Computed values

* tetragonal Pt3CuAl2 (P4/mmm, #123), neutral Cu_Al defect, 24-atom simulation cell: r²SCAN average outward displacement of the defect's nearest neighbors 0.011 angstrom, maximum host-atom displacement 0.034 angstrom
* (110) cubic TiNbVIr surface (F-43m, #216), d_slab = 8.7 Å: GGA-PBEsol calculated bandgap 0.00 eV
* monoclinic Ag5Al7 (Pm, #6), Au_Ag defect (site 4 of 5), substituted fraction x = 1/10: r²SCAN+SOC DOS near EF (about ±0.4 eV) 0.301 states/eV per atom
* B5N4P (I-4): GGA-PBEsol (remark: without LO-TO splitting) highest optical phonon frequency at Γ 1053 cm^-1
* hexagonal WMo3Se8 (P-6m2, #187), P_Se defect (site 3 of 4), P doping level: 12.5%: DFT-LDA (remark: doubtful) net spin magnetisation per cell 0.201 μB, highest spin magnetic moment among all atomic sites 0.091 μB
* sillimanite (Al2SiO5), Li_Al defect (4-fold site), substituted fraction x = 1/8: DFT-LDA calculated largest eigenvalue gap in the neighborhood of the Fermi level 4.733 eV, calculated E_gap (HOMO-LUMO) 0.000 eV; vs lab value: undoped Al2SiO5 (Pnma): band gap 9.1 eV (single crystal, XPS valence edge plus core-level electron energy loss onset)
* (010) orthorhombic ScHf2NiCu2Al3 surface (Amm2, #38), d_slab = 16.7 Å: r²SCAN+rVV10 DOS near EF (about ±0.2 eV) 0.608 states/eV per atom
* rocksalt indium mononitride, Ga_In defect, substituted fraction x = 1/16: HSE calculated largest eigenvalue gap in the neighborhood of the Fermi level 1.004 eV, calculated E_gap (HOMO-LUMO) 1.004 eV; vs lab value: undoped InN (phase not stated): band gap 0.7 eV (typical value)
* cubic TiRhCuAl (F-43m, #216), Zn_Al defect, substituted fraction x = 1/8: HSE (remark: doubtful: it includes the strain energy of another functional's geometry) substitution energy E_sub 1.04 eV
* tetragonal HfAgGe2 (P4/nmm, #129), Si_Ge defect (next to 4 Ge and 4 Hf), substituted fraction x = 1/16: GGA-PBEsol DOS near EF (about ±0.4 eV) 0.391 states/eV per atom
* (010) monoclinic CuAlSeTe surface (Cc, #9), d_slab = 16.3 Å: BLYP ionization potential 4.84 eV
* orthorhombic Fe6Co3Pt4Ni3 (Cmmm, #65), Ir_Co defect (next to 8 Fe and 4 Pt), substituted fraction x = 1/6: DFT-LDA (remark: doubtful: it includes the strain energy of another functional's geometry) substitution energy E_sub 0.06 eV
* Sr2Rh (Fm-3m), (110) surface, 10.2 Å film: HISS work function φ 2.75 eV
* rhombohedral RhPt2Sn4 (R-3m, #166): r²SCAN+SOC DOS near EF (about ±0.2 eV) 0.336 states/eV per atom
* rhombohedral Mg2PtGaO6 (R3, #146), Cd_Ga defect, substituted fraction x = 1/4: r²SCAN unit-cell edge length a 5.139 angstrom, unit-cell parameter c 13.70 angstrom, mean distance between the dopant and its 6 nearest neighbours 2.184 angstrom, ΔV/V (per-atom volumes) 2.427 %
* tetragonal Ti3FeIr2 (P4/mmm, #123): r²SCAN+rVV10 formation energy from the elements -0.69 eV per atom